First-principles data

Formula  Space group  Case  Theory  Remark  Result  experiment
Cu₂CeSi₂  I4/mmm  -  PBEsol+D3(BJ)  -  D(E) averaged from about 0.2 eV below to about 0.2 eV above E_F 1.092 states/eV per atom  -
Pd2CuIn  P4/mmm  -  DFT-PBEsol  -  D(E) averaged from about 0.2 eV below to about 0.2 eV above E_F 0.221 states/eV per atom; average electron speed at the Fermi level 6.492 10⁵ m/s; polycrystalline shear modulus in the Voigt-Reuss-Hill approximation 63.65 GPa; Hill-averaged Young's modulus 168.9 GPa; c11 221.5 GPa; c12 126.4 GPa  -
VW2Si6  Immm  at 8 GPa  DFT-PBEsol  -  D(E) averaged from about 0.2 eV below to about 0.2 eV above E_F 0.292 states/eV per atom  -
PtNb₃  Pm3̄n  using the Hf₃Pt cell parameters  HISS  -  D(E) averaged from about 0.2 eV below to about 0.2 eV above E_F 1.005 states/eV per atom  -
TaFePb₂O₆  P4/mmm  -  WC  not the ground state  D(E) averaged from about 0.2 eV below to about 0.2 eV above E_F 0.306 states/eV per atom; spin polarisation of the electronic states near the Fermi level -49.76 %; highest spin magnetic moment among all atomic sites 3.299 μB  TaFePb2O6 (alloy, R3m): ordered moment 3.08 μB (for Fe, 10 K, neutron powder diffraction)
W₄Nb  I4/m  -  DFT (LDA)  -  D(E) averaged from about 0.2 eV below to about 0.2 eV above E_F 0.400 states/eV per atom  -
LuZr4TiGe4  P4/m  -  DFT-r2SCAN  -  D(E) averaged from about 0.2 eV below to about 0.2 eV above E_F 0.865 states/eV per atom; polycrystalline shear modulus in the Voigt-Reuss-Hill approximation 77.60 GPa; Hill-averaged Young's modulus 191.9 GPa; c11 223.2 GPa; c12 73.18 GPa; c13 76.06 GPa  -
Pt5Ag  P4/mmm  +1.6% biaxial strain in the (100) plane, other dimensions held  DFT-r2SCAN  -  D(E) averaged from about 0.2 eV below to about 0.2 eV above E_F 1.374 states/eV per atom; ΔE vs. the undeformed cell 11.72 meV/atom; average in-plane stress (tensile positive) 7.146 GPa  -
NbSe  P6̄m2  -  SCAN  -  D(E) averaged from about 0.2 eV below to about 0.2 eV above E_F 0.655 states/eV per atom; average electron speed at the Fermi level 5.134 10⁵ m/s  -
B1 TiO  -  -  mBEEF  -  D(E) averaged from about 0.2 eV below to about 0.2 eV above E_F 0.630 states/eV per atom; average electron speed at the Fermi level 5.746 10⁵ m/s; E − E(P6̄2m) 342.8 meV/atom  -
AlRuSr₂O₆  Fm3̄m  -  PBEsol+SOC  not the ground state  D(E) averaged from about 0.2 eV below to about 0.2 eV above E_F 0.321 states/eV per atom; highest spin magnetic moment among all atomic sites 1.517 μB; largest single-atom μ_orb (magnitude) 0.029 μB  -
ZnSn2Se3  I4/mmm  -  DFT-r2SCAN  -  D(E) averaged from about 0.2 eV below to about 0.2 eV above E_F 0.103 states/eV per atom  -